Calculated properties

Compound & Space group & System & Method & Remark & Result & lab value \\
\hline
rhombohedral perovskite BiAlO$_3$ & - & strained +4.5% in shear between [1-100] and [11-20] & r2SCAN & - & calculated direct band gap 3.316 eV & - \\
Mg$_4$PdAu$_3$Al$_2$ & C2 & - & r2SCAN & doubtful: the k-mesh, or the interpolation on it, may be too coarse & Γ-point frequency of the computational cell's topmost phonon branch 364.9 cm-1 & - \\
K$_2$LiP & R3m & - & PBEsol & doubtful & hole effective mass (harmonic mean over directions) 0.340 m₀ & - \\
BeMg$_3$O$_4$ & I-42m & - & r2SCAN & - & low-frequency dielectric constant 6 & - \\
ScSbNi$_2$O$_6$ & R3 & -1% equibiaxial strain in (11-20) & r2SCAN & not the ground state; without LO-TO splitting & maximum zone-center phonon frequency (no LO-TO splitting) 713 cm-1 & unstrained ScSbNi2O6 (R3): highest zone-centre phonon 723 cm⁻¹ (polycrystal, unpolarised Raman) \\
Ta$_4$WN$_5$ & P-6m2 & - & SevenNet-l3i5 (machine-learned potential) & - & lowest Γ-point phonon frequency excluding acoustic modes (imaginary reported as negative) 63.08 cm-1 & - \\
ordered Sr$_{0.5}$Ca$_{0.5}$BiO$_3$ & R3 & - & r2SCAN & - & low-frequency dielectric constant 21 & - \\
VWMo$_2$Si$_8$ & P4/mmm & - & PBEsol & - & mean atomic volume 13 Å3/atom & - \\
LuAu$_2$GaS$_4$ & I-4 & - & SCAN & doubtful: it includes the strain energy of another functional's geometry & formation enthalpy -0.8 eV per atom & - \\
Rb$_2$CaMgAs$_2$ & P-4m2 & - & N12 & doubtful & low-frequency dielectric constant 12 & - \\
Ba$_4$PoTe$_3$ & Pm-3m & - & HSE06 & - & mean atomic volume 44 Å3/atom & - \\
CdAl$_2$Se$_4$ & I-42m & - & rMS-RPBEl & - & formation enthalpy -0.8 eV per atom & - \\
CdIn$_2$Se$_2$Te$_2$ & C2 & - & PBEsol & - & mean atomic volume 31 Å3/atom & - \\
CsCuSe & Cmcm & - & MACE-MPA-0 (machine-learned potential) & doubtful: the cell is unstable against strain in DFT & bulk modulus K 13 GPa & - \\
CuNiH3 & Pm-3m & - & PET-OMat-S (machine-learned potential) & - & formation enthalpy 0.2 eV per atom & - \\
BaCrSO & P2$_1$/m & - & PBEsol & - & mean atomic volume 19 Å3/atom & - \\